Q: What does DFT-HSE06 give for Cs2CaI4 in I4/mmm?
A: The theoretical electronic band gap is 4.78 eV.

Q: What does DFT-HSE06 give for In3AlP3Sb in Pmm2 (+2% biaxial strain in the (100) plane)?
A: The theoretical electronic band gap is 0.89 eV.

Task: estimate the DFT-HSE06 result for 2H-ZnSe.
Answer: theoretical electronic band gap 2.48 eV
Measurements on it find a band gap of 2.8 eV (wurtzite, 0 K, direct).

Q: What does DFT (LDA) give for Pb2SnSe3 in P-3m1?
A: The theoretical electronic band gap is 0.00 eV.
Measurements on Pb2SnSe3 (alloy, Fm-3m) find a band gap of 0.1 eV (film, doped, 2 K, infrared Landau-level magneto-spectroscopy).